1. Pb3HgSeTe3 (Amm2, orthorhombic), (010)-oriented surface, 6.1 Å film: DFT (PBE) electron affinity 3.79 eV
2. TeSe (C2, monoclinic), (100)-oriented surface, 16.7 Å film: DFT (PBEsol) electron affinity 4.97 eV
3. ordered Sn0.25Ge0.375Si0.375 (P3m1, trigonal), In_Sn (next to 1 Ge and 3 Si), 12.5% In: DFT (r2SCAN) a-axis length 4.084 Å, unit-cell edge length c 13.60 Å, average bond length at the dopant site (4 nearest neighbors) 2.554 Å, volumetric strain based on volume per atom -0.352 %
4. CaMgRb2F6 (Fm-3m): DFT (PBE) θD from elastic constants 391.7 K
5. Pb2SnS3 (P21/m), (010) surface, 4.2 Å film: DFT (PBE) surface energy σ 0.15 J m⁻²
6. ThHf2O6 (P-31m, trigonal), neutral Li_i, 27-atom cell, from the pure elements: r2SCAN+D3(BJ)-ATM defect formation enthalpy ΔHf 0.83 eV
7. AgAlTe2 (I-42d): DFT (PBE) mean atomic volume 31.4 Å3/atom; vs measured: volume = 29.31 Å³/atom (diffraction)
8. In3AsSb2 (Imm2, orthorhombic), (010)-oriented surface, 13.5 Å film: rSCAN (remark: doubtful: it includes the strain energy of another functional's geometry) surface energy σ 0.43 J m⁻²
9. fcc Tc: AM05 mean atomic volume 14.0 Å3/atom; vs measured: Tc (P63/mmc): volume = 14.30 Å³/atom (diffraction)
10. monoclinic ZrO2 (P2_1/c, monoclinic), (001)-oriented surface, 10.4 Å film: LAK IP 7.42 eV
11. rhombohedral Bi, (11-20)-oriented surface, 4.6 Å film: DFT (PBE) work function φ 4.04 eV; vs measured: Bi (α-As type, R-3m): work function = 4.3 eV
12. ordered ZnS0.5Se0.5 (P3m1, trigonal), neutral V_Se (site 2 of 3), 36-atom cell, from the pure elements: PET-OMat-S (machine-learned potential) defect formation enthalpy ΔHf 3.35 eV